First-principles data

With PBE, we obtain for the MgZnSSe (11-20) surface in P3m1 (slab thickness = 6.1 Å) an ionization energy of 6.03 eV.
Calculations on hexagonal diamond Si in P6<sub>3</sub>/mmc with HSE06@PBE yield a calculated smallest direct gap of 1.687 eV. Measurements on Si (phase not stated) find a smallest direct gap of 3.4 eV (4 K).
With RPBE, we obtain for the Ni<sub>3</sub>Al<sub>4</sub> (001) surface in C2/m (slab thickness = 4.5 Å) a work function of 4.01 eV.
Calculations on the neutral point defect V<sub>S</sub> (next to 2 Bi and 4 Sb) in a sheet of BiSbSTe<sub>2</sub> (20 atoms per supercell) with optB88-vdW yield an ionization energy of 4.50 eV.
With r²SCAN, we obtain for the TlAlSSe (11-20) surface in R3m (slab thickness = 7.3 Å) a calculated band gap of 1.51 eV.
Calculations on a sheet of SnO with HSE06 yield an ionization energy of 5.91 eV.
Calculations on the (010) surface of Ga2AlP2As in Cm (7.8 Å film) with PBE yield an electron affinity of 4.19 eV.
With LDA, we obtain for MgZnV2F10 in C2 (remark: doubtful: it includes the strain energy of another functional's geometry) a formation energy of -3.05 eV/atom.
Calculations on a sheet of PdTaNbS<sub>6</sub> in Cm (number of layers: 1) with PBE+D3(BJ) yield a cleavage energy of 0.52 J/m2.
With PET-OMat-S (machine-learned potential), we obtain for the neutral point defect V<sub>Ta</sub> (next to 4 S and 3 Se) in PdTa<sub>2</sub>S<sub>3</sub>Se<sub>3</sub> in Cm (27 atoms per supercell, pure elements as reference) (remark: doubtful: it includes the strain energy of another functional's geometry) a formation energy of 5.67 eV.
Calculations on Zn substituting for Na in KNa2BN2 in I4/mmm (1 in 10) with LDA (remark: doubtful: it includes the strain energy of another functional's geometry) yield a substitution energy of 1.52 eV.
With MACE-MPA-0+D3(BJ) (machine-learned potential), we obtain for GaAl<sub>4</sub>PSb<sub>4</sub> in R3m a formation energy of -0.14 eV/atom.
Calculations on a sheet of NbW<sub>2</sub>S<sub>4</sub>Se<sub>2</sub> in Cm (2-layer) with LDA yield a density of states within about 0.2 eV of the Fermi level of 0.391 states/eV per atom.
Calculations on the HfTiO<sub>4</sub> (100) surface in I-4m2 (slab thickness = 5.8 Å) with PBEsol yield an electron affinity of 4.06 eV.
Calculations on a sheet of In<sub>2</sub>TeS with r²SCAN (remark: doubtful) yield an ionization energy of 5.97 eV.
Calculations on Pd8GeSi7 in Pm with PBEsol yield a density of 7.910 g/cm³, a mean distance to the nearest neighbour of 2.439 Å, a lattice constant a of 5.612 Å, a lattice constant b of 6.837 Å, a lattice constant c of 6.131 Å and a β of the conventional cell of 90.02 °.
With PBEsol, we obtain for orthorhombic RhGe a volume of 14.9 Å³/atom. In experiments on it, the volume is 15.01 Å³/atom (diffraction).
With LDA, we obtain for CaMg2As2 in C2/m a calculated band gap of 1.08 eV.
Calculations on the GaAl<sub>2</sub>P<sub>2</sub>As (11-20) surface in P3m1 (slab thickness = 7.8 Å) with PBE (remark: doubtful: it includes the strain energy of another functional's geometry) yield a surface energy of 0.80 J/m2.
Calculations on the HfSiC<sub>2</sub> (11-20) surface in P3m1 (slab thickness = 10.1 Å) with WC yield a calculated smallest direct gap of 1.386 eV.
Calculations on the YNi<sub>2</sub>Si<sub>2</sub> (100) surface in I4/mmm (slab thickness = 5.9 Å) with r²SCAN yield a work function of 4.21 eV.
Calculations on Si substituting for As (site 3 of 8) in As4P in Cm (1 in 24) with PET-OMAD-S (machine-learned potential) (remark: doubtful: it includes the strain energy of another functional's geometry) yield a substitution energy of 0.11 eV.
Calculations on the SnGeTe<sub>2</sub> (010) surface in Cm (slab thickness = 8.6 Å) with r²SCAN yield an ionization energy of 4.55 eV.
With RPBE, we obtain for Zn<sub>4</sub>SeS<sub>3</sub> in P-43m a volume of 21.7 Å³/atom.